Simulation summary

| Formula | Space group | System | Theory | Average volume per atom [Å3/atom] | measured |
|---|---|---|---|---|---|
| CsCl-type LiPd | Pm-3m | - | PET-OMAD-S (machine-learned potential) | 13 | volume = 13.31 Å³/atom (diffraction) |
| MgGeO3 | C2/m | - | rigid-ion Morse (force field) | 11 | MgGeO3 (C2/c): volume = 10.88 Å³/atom (293 K, diffraction) |
| hexagonal AlRuNb | P-6m2, hexagonal | - | SCAN | 15 | - |
| orthorhombic Sn5Zn | Cmmm, orthorhombic | - | DFT-HSE06 | 25 | - |
| monoclinic Mg2Ba3As4 | C2/m, monoclinic | at 4.5 GPa | SOGGA | 26 | - |
| triclinic PbSnGe2Si8 | P1, triclinic | +1.2% biaxial strain in the (010) plane | DFT (LDA) | 22 | - |
| In7Sn2 | P-31m | - | r²SCAN+SOC | 26 | - |
| delafossite YCuO2 | R-3m | -1% uniaxial strain along [11-20] | optB88-vdW | 15 | - |